| Formula | Symmetry | Case | Method | Remark | Result | experiment |
|---|---|---|---|---|---|---|
| BaCr2O4 | Pmmn | - | r2SCAN+DMFT at 600 K with no U on the anions | - | photon energy at which an insulator's absorption reaches 5 per μm by DMFT 2.6 eV; solar absorptance of an insulator's 200 nm film by DMFT 21 %; absorption coefficient at 633 nm by DMFT 0.6 per μm; reflectance at 633 nm by DMFT 16 %; gap of the paramagnet in DMFT's optics 1.7 eV | - |
| BiSc3Te2 | R-3m | - | phonons alone in r2SCAN, at 300 K | - | mean free path of electrons at 300 K 7.89 nm | - |
| AsPSnZn | I2_12_12_1 | - | Boltzmann equation in r2SCAN | - | share of the lattice thermal conductivity that is tunnelling between modes at 300 K by the Boltzmann equation in r2SCAN 0.39 %; ratio of the best direction's lattice thermal conductivity to the worst's at 300 K by the Boltzmann equation in r2SCAN 1.10; lattice thermal conductivity in its worst direction at 300 K by the Boltzmann equation in r2SCAN 22.66 W/(m K); mean width of the phonons, as a share of their frequency, at 300 K by the Boltzmann equation in r2SCAN 0.86 %; mean lattice thermal conductivity at 300 K by the Boltzmann equation in r2SCAN 23.91 W/(m K) | AsPSnZn (alloy, I-42d): thermal conductivity = 2.3 W/(m K) (300 K, flash thermal diffusivity) |
| CCo2GaY | Cmcm | - | r2SCAN meta-GGA | - | formation energy -0.34 eV per atom | - |
| CsBi5S8 | C2/m | - | r2SCAN+rVV10 | - | density 5.94 g/cm³; energy above competing phases 27 meV/atom; cohesive energy 3.30 eV/atom | - |
| (100) Ag2GeHgS2Se2 surface | C2 | - | r2SCAN meta-GGA | may be polar | surface energy 0.79 J/m² | - |
| RuTi3 | Immm | - | r2SCAN meta-GGA | - | shear modulus 81 GPa; Young's modulus 207 GPa | - |
| orthorhombic NaO3Ta | Pnma | - | r2SCAN meta-GGA | - | bulk modulus 134 GPa | - |
| AlB6Ca6MnO18 | P-1 | - | r2SCAN+U | without scattering by spins | lattice thermal conductivity along a at 300 K by the Boltzmann equation in r2SCAN+U 1.60 W/(m K); lattice thermal conductivity along b at 300 K by the Boltzmann equation in r2SCAN+U 1.69 W/(m K); lattice thermal conductivity along c at 300 K by the Boltzmann equation in r2SCAN+U 1.62 W/(m K); lattice thermal conductivity in its best direction at 300 K by the Boltzmann equation in r2SCAN+U 2.15 W/(m K); mean lattice thermal conductivity with one isotope of each element at 300 K by the Boltzmann equation in r2SCAN+U 1.75 W/(m K) | - |
| InNZr2 | P6_3/mmc | - | isotropic Eliashberg theory in r2SCAN | - | superconducting temperature by isotropic Eliashberg theory 0.5 K | - |
| Ba3V4O13 | C2/c | - | DFT (PBEsol) | - | net magnetic moment 0.00 μB per atom | - |
| Cu2MgSe3SiTe | Cm | - | Boltzmann equation in r2SCAN | - | share of the lattice thermal conductivity that is tunnelling between modes at 300 K by the Boltzmann equation in r2SCAN 2.31 %; ratio of the best direction's lattice thermal conductivity to the worst's at 300 K by the Boltzmann equation in r2SCAN 1.17; lattice thermal conductivity in its worst direction at 300 K by the Boltzmann equation in r2SCAN 4.08 W/(m K); mean width of the phonons, as a share of their frequency, at 300 K by the Boltzmann equation in r2SCAN 2.20 %; mean lattice thermal conductivity at 300 K by the Boltzmann equation in r2SCAN 4.37 W/(m K) | - |
| HfI6Mn | P-31c | temperature: 300 | r2SCAN+rVV10 | without scattering by spins | lattice thermal conductivity in its best direction at 300 K by the Boltzmann equation in r2SCAN 0.93 W/(m K); mean lattice thermal conductivity with one isotope of each element at 300 K by the Boltzmann equation in r2SCAN 0.75 W/(m K); lattice thermal conductivity along a at 300 K by the Boltzmann equation in r2SCAN 0.93 W/(m K); lattice thermal conductivity along b at 300 K by the Boltzmann equation in r2SCAN 0.93 W/(m K); lattice thermal conductivity along c at 300 K by the Boltzmann equation in r2SCAN 0.41 W/(m K) | - |
| ordered Ta0.5Nb2.5C2 | C2/m | - | r2SCAN meta-GGA | - | shear modulus 140 GPa; Young's modulus 353 GPa | - |
| NW2 | P6_3/mmc | - | r2SCAN+rVV10 | - | density 17.55 g/cm³; energy above competing phases 56 meV/atom; cohesive energy 7.48 eV/atom; states at Fermi level 0.53 per eV per atom | NW2 (cubic, Fm-3m): density = 17.7 g/cm³ |
| N2SSc3 | P-3m1 | - | r2SCAN+rVV10 | - | density 4.09 g/cm³; energy above competing phases 27 meV/atom; cohesive energy 6.42 eV/atom; states at Fermi level 0.20 per eV per atom | - |
| GdInSe2 | R-3m | - | r2SCAN meta-GGA | - | formation energy -1.47 eV per atom | - |
| ScNiCu2 | I4/mmm | - | r2SCAN meta-GGA | - | resistivity at 300 K of a square wire 8 nm wide in r2SCAN, with any correction for spin-orbit coupling 18.8 μΩ cm; Drude lifetime of the electrons at 300 K in r2SCAN, with any correction for spin-orbit coupling 19.2 fs; phonon-limited resistivity at 77 K by Ziman's formula in r2SCAN, with any correction for spin-orbit coupling 1.84 μΩ cm; plasma energy in r2SCAN, with any correction for spin-orbit coupling 4.74 eV; rise of the phonon-limited resistivity with temperature at 300 K 0.362 % per K; ratio of the highest to the lowest resistivity by direction in r2SCAN, with any correction for spin-orbit coupling 1.66 | - |
| alpha-Al4C4Si | - | - | HSE06 hybrid DFT | - | lattice thermal conductivity along a at 300 K by the Boltzmann equation in HSE06 34.97 W/(m K); lattice thermal conductivity along b at 300 K by the Boltzmann equation in HSE06 34.97 W/(m K); lattice thermal conductivity along c at 300 K by the Boltzmann equation in HSE06 21.69 W/(m K); free path beyond which half of the heat is carried at 300 K by the Boltzmann equation in HSE06 50.6 nm; mean lattice thermal conductivity with one isotope of each element at 300 K by the Boltzmann equation in HSE06 30.87 W/(m K); share of the heat-carrying phonons' scattering that is by four-phonon collisions at 300 K by the Boltzmann equation in HSE06 3.2 % | - |
| (411) Os3Si7 surface | Im-3m | - | r2SCAN meta-GGA | - | surface energy 1.54 J/m² | - |
| C5Ca4Co3 | P-1 | - | r2SCAN meta-GGA | - | shear modulus 35 GPa; Young's modulus 92 GPa | - |
| (110) Bi2O3 surface | Pccn | - | r2SCAN meta-GGA | - | surface energy 0.20 J/m² | - |
| wurtsalt N2ZnZr | - | - | HSE06 hybrid DFT | - | lattice thermal conductivity along a at 300 K by the Boltzmann equation in HSE06 9.42 W/(m K); lattice thermal conductivity along b at 300 K by the Boltzmann equation in HSE06 9.42 W/(m K); lattice thermal conductivity along c at 300 K by the Boltzmann equation in HSE06 8.90 W/(m K); free path beyond which half of the heat is carried at 300 K by the Boltzmann equation in HSE06 23.0 nm; mean lattice thermal conductivity with one isotope of each element at 300 K by the Boltzmann equation in HSE06 9.47 W/(m K); share of the heat-carrying phonons' scattering that is by four-phonon collisions at 300 K by the Boltzmann equation in HSE06 8.7 % | - |
| SrLuCuSe3 | Cmcm | - | ensemble Monte Carlo (on r2SCAN's valleys corrected by HSE06) | - | fall of the electrons' velocity between the field of its maximum and twice that field 28 %; maximum drift velocity of electrons 0.94 10⁷ cm/s; field at which electrons reach 90% of their maximum velocity 90 kV/cm; electron mobility along the field by Monte Carlo 91 cm²/(V s); field at the electrons' peak velocity 110 kV/cm; mean energy of electrons at 20 kV/cm 0.042 eV | - |
| FNbO4Zr | P222_1 | - | G0W0 from r2SCAN | - | electrons' onset of fast impact ionisation by G0W0 9.21 eV; calculated band gap by G0W0, as the ionisation rates use it 5.32 eV; holes' onset of fast impact ionisation by G0W0 16.2 eV; lifetime of electrons 15 eV above the conduction bottom by G0W0 1.29 fs | - |
| Cd2HfO4 | C2/m | - | r2SCAN meta-GGA | - | shear modulus 35 GPa; Young's modulus 94 GPa | - |
| MgFe2O4 | Fd-3m | - | r2SCAN meta-GGA | - | calculated band gap 1.45 eV | - |
| Bi5Fe2O12 | C2/m | - | r2SCAN, with independent particles | - | film's extinction coefficient k at 365 nm 0.73; film's refractive index n at 365 nm 2.46 | - |
| PaV3O6 | R3 | - | HSE06 with independent particles, at long wavelengths | - | long-wave birefringence by independent particles on HSE06's bands 0.433; long-wave refractive index by independent particles on HSE06's bands 2.53 | - |
| KScMo2O8 | P-3m1 | - | HSE06 hybrid DFT | - | calculated least direct gap 5.19 eV | - |
| MgCd3Se4 | P-43m | - | HSE06 hybrid DFT | - | calculated band gap 1.98 eV | - |
| ordered Ba0.5Sr0.5Hf0.5Zr0.5O3 | F-43m | - | r2SCAN meta-GGA | - | bulk modulus 161 GPa | - |